{"formula": "InO7SbY2", "sg": "No. 74", "xc": "r2SCAN", "Y RMS displacement per axis at 298 K [Å]": 0.080, "In RMS displacement per axis at 298 K [Å]": 0.060, "Sb RMS displacement per axis at 298 K [Å]": 0.051, "O RMS displacement per axis at 298 K [Å]": 0.080}
{"formula": "O5TeW", "sg": "No. 9", "xc": "r2SCAN", "remark": "signs depend on the cell's orientation", "e11 [C m⁻²]": 3.06, "e12 [C m⁻²]": -0.03, "e13 [C m⁻²]": -0.02, "e15 [C m⁻²]": 2.92, "e24 [C m⁻²]": 0.06, "e26 [C m⁻²]": 0.41}
{"formula": "zinc-blende gallium nitride", "xc": "r2SCAN", "stiffness matrix element C11 [GPa]": 285, "stiffness matrix element C12 [GPa]": 153, "stiffness matrix element C44 [GPa]": 162, "experimental value": "C11 = 285 GPa (4.7 K, picosecond acoustics); GaN (F-43m): C12 = 149 GPa (film, 515 nm, 295 K, surface Brillouin scattering), C44 = 157.7 GPa (film, 515 nm, 295 K, surface Brillouin scattering)"}
{"formula": "H7K2O9P3", "sg": "No. 2", "xc": "r2SCAN", "lattice vibrational free energy at 50 K [meV atom⁻¹]": 148, "lattice vibrational free energy at 100 K [meV atom⁻¹]": 146, "lattice vibrational free energy at 200 K [meV atom⁻¹]": 136, "lattice vibrational free energy at 298 K [meV atom⁻¹]": 121, "lattice vibrational free energy at 600 K [meV atom⁻¹]": 49, "lattice vibrational free energy at 1000 K [meV atom⁻¹]": -89}
{"formula": "Ca4GeSi", "sg": "R-3m", "case": "at 300 K", "xc": "r2SCAN", "lattice contribution to the thermal conductivity [W m⁻¹ K⁻¹]": 5.2, "kL (no isotope scattering) [W m⁻¹ K⁻¹]": 5.3, "κ_lat (grain size 100 nm) [W m⁻¹ K⁻¹]": 3.7, "lattice thermal diffusivity αL [mm²/s]": 4.0, "volumetric heat capacity at constant volume [MJ/(m³ K)]": 1.28, "heat-capacity-weighted mean anharmonic linewidth relative to frequency (%)": 1.9}
{"formula": "KInP2S7", "sg": "C2", "case": "holes", "xc": "r²SCAN + spin-orbit coupling", "Seebeck coefficient at 600 K and a carrier concentration of 1e+18 cm⁻³ [μV/K]": 715, "Seebeck coefficient at 600 K and a carrier concentration of 1e+19 cm⁻³ [μV/K]": 516, "Seebeck coefficient at 600 K and a carrier concentration of 1e+20 cm⁻³ [μV/K]": 318, "Seebeck coefficient at 600 K and a carrier concentration of 1e+21 cm⁻³ [μV/K]": 125}
{"formula": "WMoO6", "sg": "Amm2", "xc": "r2SCAN", "remark": "signs depend on the cell's orientation", "nonlinear optical coefficient d31 [pm/V]": -1.18, "nonlinear optical coefficient d32 [pm/V]": 0.30, "nonlinear optical coefficient d33 [pm/V]": 0.01}
{"formula": "bismuth(III) oxide", "sg": "No. 114", "case": "valence-band holes", "xc": "r²SCAN + spin-orbit coupling", "remark": "The holes are so heavy that they may hop rather than move in bands, which the calculation assumes", "peak τ-scaled power factor σS²/τ at room temperature [×10¹⁰ W/(m K² s)]": 13, "peak τ-scaled power factor σS²/τ at 600 K [×10¹⁰ W/(m K² s)]": 21, "peak τ-scaled power factor σS²/τ at 900 K [×10¹⁰ W/(m K² s)]": 24}